Task: estimate the WC result for tetragonal ZrPtIn5 (P4/mmm, tetragonal).
Answer: N(E) within ~0.2 eV of EF 0.464 states/eV per atom

Task: estimate the PBEsol result for macedonite (PbTiO3) (under +2.25% shear between [001] and [100]) (remark: doubtful: two programs disagree under PBEsol).
Answer: εs 60.5
Experimentally, unstrained PbTiO3 (P4mm) has a static permittivity of 200 (ceramic, approximate).

Task: estimate the r²SCAN result for TaRuCoZn (F-43m).
Answer: average volume per atom 13.6 Å3/atom

Task: estimate the rVV10 result for Ge2F2IBr (Cc).
Answer: average volume per atom 24.1 Å3/atom

Task: estimate the HSE06 result for SnGeSi6 (P-42m) (+2.4% biaxial strain in the (001) plane).
Answer: calculated E_gap 0.72 eV

Q: What does PBEsol give for AlGe3C3N (Pm)?
A: The enthalpy of formation is 0.02 eV atom⁻¹.

Q: What does r²SCAN give for CsKH2O2 (P1)?
A: The frequency of the highest optical mode at Γ in the computed cell is 3595 cm^-1.

Task: estimate the MS1 result for cubic Li3Tl (Fm-3m, cubic) (+1% biaxial (111) strain at constant perpendicular cell length).
Answer: N(E) within ~0.2 eV of EF 0.374 states/eV per atom, Fermi-surface average of vF 8.823 10⁵ m/s, strain energy Es 0.332 meV atom⁻¹ and mean biaxial stress (tension positive) 0.801 GPa

Q: What does HSE06 give for L10 CoPt (under uniaxial strain of -1.2% in the [110] direction)?
A: The calculated E_gap is 0.00 eV.
Experiment gives unstrained CoPt (phase not stated) a band gap of 0 eV (metallic, no gap).

Q: What does DD-RSH-CAM give for GaAlO3 (R3c)?
A: The calculated E_gap is 7.50 eV.
Experimentally, GaAlO3 (alloy, R-3c) has a band gap of 6.45 eV (film, XPS energy-loss onset).

Q: What does HSE06 give for YHfB4 (P6/mmm) (1 + 1 superlattice)?
A: The bulk modulus is 211 GPa.

Task: estimate the MACE-MPA-0 (machine-learned potential) result for Hf3TaPt8 (Immm).
Answer: Debye temperature ΘD from the average sound velocity 230.1 K

Task: estimate the r²SCAN result for CaF2 (Fm-3m) (-2% uniaxial strain along [110]).
Answer: mass density 3.247 g/cc, average nearest-neighbor distance 2.334 Å, shortest Ca nearest-neighbour distance 2.334 Å, longest center-to-vertex distance in the Ca coordination polyhedron 2.366 Å and mean lateral strain ε_lat 0.640 %
In the lab, unstrained CaF2 (fluorite, Fm-3m) shows a density of 3.2 g/cm³ (specific gravity).

Task: estimate the PBEsol result for orthorhombic WCrO4 (Immm, orthorhombic) (remark: doubtful: the cell's symmetry or starting geometry may have kept it from a lower structure).
Answer: N(E) within ~0.4 eV of EF 0.284 states/eV per atom

Task: estimate the PBEsol result for Ti2Pt2GeSi (P-4m2) (remark: doubtful).
Answer: mean clamped-ion dielectric constant 18.52 and isotropically averaged refractive index n(λ → ∞) 4.304

Task: estimate the r²SCAN result for Ag4Zn2Si2Se3S5 (P1) (+1.5% uniaxial strain along [100]) (remark: without LO-TO splitting).
Answer: highest phonon wavenumber at q = 0 (without LO–TO splitting) 504 cm^-1

Task: estimate the GW (G0W0@HSE06) result for perovskite LaScO3 (+1.6% biaxial (001) strain at constant perpendicular cell length).
Answer: calculated E_gap 6.76 eV
In the lab, unstrained LaScO3 (Pnma) shows a band gap of 6.0 eV (onset of optical conductivity).

Task: estimate the PBEsol result for monoclinic Rh4Co (C2/m, monoclinic).
Answer: N(E) within ~0.4 eV of EF 1.333 states/eV per atom, degree of spin polarisation around EF -6.52 % and maximum atom-resolved spin moment 1.715 Bohr magnetons

Task: estimate the r²SCAN result for hexagonal Sr3BAsO3 (P63/mmc, hexagonal) (remark: without LO-TO splitting).
Answer: highest phonon wavenumber at q = 0 (without LO–TO splitting) 1248 cm^-1

Q: What does r²SCAN give for Al4As3Sb (Pmm2) (at 6 GPa)?
A: The unit-cell parameter a is 4.003 Å, the length of lattice vector b is 8.018 Å, the unit-cell edge length c is 5.653 Å, the mass density is 4.159 g/cc, the average nearest-neighbor distance is 2.428 Å and the shortest Sb nearest-neighbour distance is 2.563 Å.

Task: estimate the HSE06 result for tetragonal Sc2S (P4/nmm, tetragonal).
Answer: average volume per atom 20.3 Å3/atom

Q: What does LDA (VWN) give for tetragonal Mg2Ge (P4/nmm, tetragonal) (remark: doubtful: it includes the strain energy of another functional's geometry)?
A: The relative total energy (Fm-3m phase taken as zero) is 84.76 meV atom⁻¹.

Q: What does MACE-MPA-0 (machine-learned potential) give for rhombohedral ordered In0.2Ga0.8P0.4As0.6 (R3m, rhombohedral) (ε_biax = +2.4% in the (0001) plane)?
A: The lowest Γ-point phonon frequency excluding acoustic modes (imaginary reported as negative) is 40.23 cm^-1.

Q: What does r²SCAN give for InB4NAs4 (R3m) (-1.2% biaxial strain in the (10-10) plane)?
A: The calculated direct band gap is 0.485 eV.